trigonal Cu2Pt3(10-10) surface (P-3m1), thickness t = 7.0 Å
functional: r²SCAN
average DOS within approximately ±0.2 eV of the Fermi level: 0.924 states/eV per atom

rhombohedral FeCr3Mo2 (R-3m)
functional: HSE
theoretical bandgap energy: 0.0 eV

orthorhombic CoYbO3
functional: r²SCAN
remark: 4f levels left out
theoretical Eg^dir: 1.133 eV

VTiTaO6 (P42nm), neutral V-on-Ti antisite, 36-atom cell, from the pure elements
functional: SCAN+rVV10
remark: doubtful: it includes the strain energy of another functional's geometry
E_form: 2.3 eV

VTiC2, (11-20) film, thickness ≈ 7 Å, indices referred to the ordered cell, W substituted for the outermost V
functional: r²SCAN
average DOS within approximately ±0.2 eV of the Fermi level: 0.540 states/eV per atom

CaBiO3 (C2/c), neutral Bi vacancy (site 1 of 2), 40-atom cell, from the pure elements
functional: r²SCAN
E_form: 5.4 eV

cubic FeHfBa2O6 (Fm-3m), N_{O}, 1 out of 18
functional: GGA-PBEsol
average DOS within approximately ±0.4 eV of the Fermi level: 0.283 states/eV per atom
spin polarization P close to the Fermi level: -76.71 %
net spin magnetic moment per cell: 7 μ_B
maximum spin magnetic moment on a single atom: 1.736 μ_B

trigonal InGeO3(10-10) surface (P-31m), thickness t = 13.9 Å
functional: HSE
specific surface energy: 1.1 J/m2

tetragonal Zn2BeMgO4 (I-42m), Au_{Mg}, 1 out of 4
functional: TASK
reflectance (589 nm): 7.582 %
real part of the complex refractive index at 589 nm: 1.702
k at 589 nm: 0.256
real part of the complex refractive index at 193 nm: 1.880
k at 193 nm: 0.322

Ba3Mg2Al7 (C2/m), neutral Mg vacancy, 36-atom cell, from the pure elements
functional: r²SCAN
remark: doubtful
E_form: 1.0 eV

ScNiSn (Pnma)
functional: r²SCAN
cell length a: 6.673 Å
cell length b: 4.347 Å
c-axis length: 7.442 Å
ρ_calc: 6.842 g/cc
mean nearest-neighbour distance: 2.636 Å
shortest nearest-neighbor distance: 2.516 Å
measured: a = 6.625, b = 4.333, c = 7.536 Å (diffraction, on the paper's own axes)

TaW2SnS8 (Cm), sheet, 2 layers
functional: r²SCAN+D3(BJ)
average DOS within approximately ±0.2 eV of the Fermi level: 0.294 states/eV per atom